DFT results

- ordered AlAs0.5Sb0.5 (space group P3m1, #156), -1% biaxial strain in the (0001) plane: DFT (PBEsol) lattice strain Δd/d_0 of the (0001) planes 0.498 %
- WZ gallium arsenide: GFN1-xTB (tight binding) average volume per atom 24 Å3/atom [expt.: GaAs (F-43m): volume = 22.59 Å³/atom (diffraction)]
- Se2 Zn3 (space group P4mm, #99): PET-OMat-S (machine-learned potential) bulk elastic modulus 8 GPa
- Hf5ZrC2N4 (space group P-3m1): LDA (VWN) density of states within about 0.4 eV of the Fermi energy 0.265 states/eV per atom